Simulation summary

Calculations on spinel mercury chromium selenide with DFT-PBEsol yield an average DOS within approximately ±0.4 eV of the Fermi level of 0.221 states/eV per atom, a spin polarization ratio near the Fermi energy of 72.38 % and a maximum spin magnetic moment on a single atom of 2.911 μ_B. Experimentally, it has an ordered moment of 3 μB (for Cr, 2 K, saturation magnetization per Cr ion).

Calculations on rhenium at the tungsten position (Re$_{\mathrm{W}}$) (site 2 of 3) in W$_7$Mo$_5$ in Cmmm (1 in 14) with DFT-HSE06 yield an average DOS within approximately ±0.4 eV of the Fermi level of 0.423 states/eV per atom.

Calculations on carbon at the nitrogen position (C$_{\mathrm{N}}$) (site 1 of 6) in In$_5$Al$_3$N$_8$ in Pm (1 in 16) with DFT-r2SCAN yield a cell length a of 5.426 angstrom, a b of 6.709 angstrom, a length of lattice vector c of 5.930 angstrom, an average nearest-neighbor distance at the 4-coordinate dopant site of 2.134 angstrom and a volumetric strain based on volume per atom of 0.579 %.

With DFT-PBEsol, we obtain for Si substituting for In in InAlB4N6 in P3m1 (1 in 4) (remark: doubtful) a calculated max. energy gap near E$_F$ of 0.380 eV.